Computed values

* SbSeI (Pnma): DFT-r2SCAN E$_{f}$ -0.4 eV/atom [experimental value: formation enthalpy -77.31 kJ/mol, or -0.2671 eV/atom (powder, 298 K, electromotive force)]
* Cs$_{3}$Cu$_{2}$I$_{5}$ (Pnma): r2SCAN+rVV10 energy of cohesion 2.95 eV/atom
* eta-AuSn$_{4}$ (Ccce): DFT-r2SCAN E$_{f}$ 0.0 eV/atom [experimental value: AuSn4 (Aea2): formation enthalpy -39.5 kJ/mol (by solution calorimetry)]
* C14 HfMn2 (P63/mmc): RPBE (remark: in its own antiferromagnetic order) net magnetization 0.0 μB/atom
* Pb2MnO4 (P-421c): DFT-HSE06 E$_{f}$ -1.3 eV/atom
* Nb$_{2}$AlC MAX phase: DFT-r2SCAN E$_{f}$ -0.6 eV/atom
* MnPSe$_{3}$ (R$\bar{3}$): HSE06+D3 (remark: D3 may have made this false) calculated min. direct gap 2.43 eV [experimental value: optical gap 2.27 eV (at an unstated temperature, by optical absorption)]
* BaV$_{2}$O$_{5}$(SeO$_{3}$) (Pnma), using the r²SCAN-relaxed structure: B3LYP calculated band-gap energy 3.5 eV [experimental value: band gap 2.13 eV (powder, UV-vis diffuse reflectance)]
* tetragonal CsAuBr3 perovskite: DFT-r2SCAN calculated min. direct gap 0.71 eV [experimental value: optical gap 1.6 eV (distorted perovskite, optical reflectivity)]
* BeAlSiO$_{4}$(OH) (P2$_{1}$/c): r2SCAN+D3 electronic contribution to the dielectric constant 2.74
* Ti$_{2}$InC MAX phase: revPBE+D3 cell volume per atom 14 Å^3/atom
* Mn3O4 (I41/amd), on the r2SCAN+U structure: G0W0 from HSE06 calculated min. direct gap 3.39 eV
* pyrophanite (MnTiO$_{3}$): DFT-r2SCAN (remark: in its own antiferromagnetic order) net magnetization 0.0 μB/atom
* spinel ZnGa$_{2}$O$_{4}$: optB86b-vdW bulk elastic modulus 178 GPa [experimental value: bulk modulus 233 GPa (spinel)]
* TlCr5Se8 (C2/m), on the r2SCAN structure: B3LYP calculated band-gap energy 1.4 eV
* BaMnO$_{3}$ (P6$_{3}$mc), r2SCAN+U relaxed structure: PBE0 calculated min. direct gap 4.65 eV